DFT results

When hexagonal MoP (+1.6% uniaxial deformation along [0001]) is calculated with r²SCAN, the density of states within about 0.2 eV of the Fermi level is 0.361 states/eV per atom, the mean Fermi velocity is 6.538 10⁵ m/s, the energy relative to the unstrained cell is 4.880 meV/atom and the uniaxial stress, positive in tension is 6.677 GPa.

When Mo (applied [001]–[110] shear of +4.5%) is calculated with GGA-PBE, the density of states within about 0.2 eV of the Fermi level is 0.634 states/eV per atom, the mean Fermi velocity is 7.741 10⁵ m/s, the Drude plasma energy (mean over directions) is 8.523 eV, the resistivity times mean free path, ρλ (mean over directions) is 6.096 10⁻¹⁶ Ω m² and the shear stress is 4.773 GPa. Measurements on Mo (Im-3m) find a product of resistivity and mean free path of 7.7 10⁻¹⁶ Ω m² (film, 295 K, by Fuchs' model, Fuchs-Sondheimer fit of resistivity against thickness). Measurements on unstrained Mo (Im-3m) find a plasma energy of 7.46 eV (by Drude fit to optical constants).

When WRhCo2 (P4/mmm) is calculated with GGA-PBE, the density of states within about 0.2 eV of the Fermi level is 0.614 states/eV per atom, the mean Fermi velocity is 3.040 10⁵ m/s, the spin polarisation near the Fermi level is -12.83 % and the largest spin moment on one atom is 0.399 μB.

When tetragonal CuNbPtRu (P4mm, #99) (fixed NbRuPtAl cell) is calculated with GGA-PBE, the density of states within about 0.2 eV of the Fermi level is 0.879 states/eV per atom and the mean Fermi velocity is 3.779 10⁵ m/s.